Computed values

compound  space group  case  method  remark  result  lab value
AlB2-type yttrium diboride  -  with r2SCAN cell and atomic positions  RPA  -  binding energy per atom relative to free atoms 5.81 eV atom⁻¹  -
dicalcium cuprate  No. 71  -  PBEsol, Reuss's bound at 300 K, on the crystal relaxed again in that  -  compression modulus 110 GPa  -
ThSi2-type barium digermanide  -  -  r²SCAN  -  lattice parameter a 4.793 Å; unit cell dimension c 14.722 Å  a = 4.769, c = 14.737 Å
Na2MnGe2Se6  I4/mcm  on the r2SCAN+rVV10 structure  r²SCANh  -  theoretical direct band gap 2.31 eV  -
sphalerite (zinc monosulfide)  -  -  optB88-vdW  -  theoretical direct band gap 1.96 eV  band gap = 3.6 eV (β, 0 K)
wurtzite indium mononitride  -  with r2SCAN cell and atomic positions  RPA  -  compression modulus 141 GPa  bulk modulus = 144 GPa (wurtzite, X-ray diffraction)
monocalcium gallate  No. 33  -  r²SCANh  of the electrons alone, at long wavelengths  refractive index n 1.78; linear birefringence 0.0410  CaGa2O4 (phase not stated): refractive index = 1.751 (at 589 nm, least principal value)
monoclinic CuF2  P21/c  -  PET-OMat (a learned potential that was trained on PBE), at its own relaxed structure and not DFT's  -  formation energy per atom -1.51 eV atom⁻¹  formation enthalpy = -131.2 kcal/mol, or -1.896 eV/atom (298 K)
tetragonal spinel lithium zinc niobate  -  -  r²SCAN+D3  -  theoretical VBM–CBM gap 3.44 eV  -
fluorite uranous oxide  -  -  BLYP  -  atomic volume 13.9 A^3/atom  volume = 13.63 Å³/atom (diffraction)
O3-VLiO2  -  -  vdW-DF-cx  -  lattice parameter a 2.824 Å; unit cell dimension c 14.800 Å  a = 2.84, c = 14.7 Å (α-NaFeO2 type)
LaCsP4O12  No. 4  -  LAK  -  formation energy per atom -2.69 eV atom⁻¹  -
BiCu3S3  P212121  -  r²SCAN+D3  the highest of several in any direction  LO(Γ) frequency 358 1/cm  -
IrEuGe3  No. 107  -  r²SCAN0  -  single-crystal elastic constant C33 185 GPa; single-crystal elastic constant C44 43.2 GPa; single-crystal elastic constant C66 46.5 GPa  -
sodium aluminum hexafluoride  No. 14  -  r²SCAN0  -  static dielectric constant ε_0 6.0  static permittivity = 8.13 (cryolite)
Bi7O5F11  C2  -  GGA-PBE  -  theoretical direct band gap 3.92 eV  band gap = 4.05 eV (UV-vis diffuse reflectance)
V2Ba2Te2O11  No. 11  -  r²SCAN0  -  theoretical VBM–CBM gap 5.67 eV  -
chalcopyrite zinc tin diarsenide  -  -  r²SCAN0  -  theoretical direct band gap 1.59 eV  band gap = 0.73 eV (chalcopyrite, at Γ)
L12 TaRh3  Pm-3m  -  r²SCAN  -  binding energy per atom relative to free atoms 6.69 eV atom⁻¹  -
CsCl-type caesium iodide  -  r2SCAN+rVV10 optimized structure  diffusion Monte Carlo  -  binding energy per atom relative to free atoms 2.88 eV atom⁻¹  cohesive energy = 2.67 eV per atom (bcc)
cobalt titanium trioxide  No. 148  -  PBE0  -  theoretical VBM–CBM gap 4.54 eV  band gap = 2.2 eV
SnMgSrSe4  No. 43  -  GGA-PBEsol  -  atomic volume 28.1 A^3/atom  volume = 28.47 Å³/atom (293 K, diffraction)
Mn3O4  I41/amd  -  BLYP  -  atomic volume 11.7 A^3/atom  volume = 11.25 Å³/atom (295 K, diffraction)
scheelite-type PbWO4  I41/a  -  rev-vdW-DF2  -  atomic volume 15.2 A^3/atom  volume = 15.04 Å³/atom (290 K, diffraction)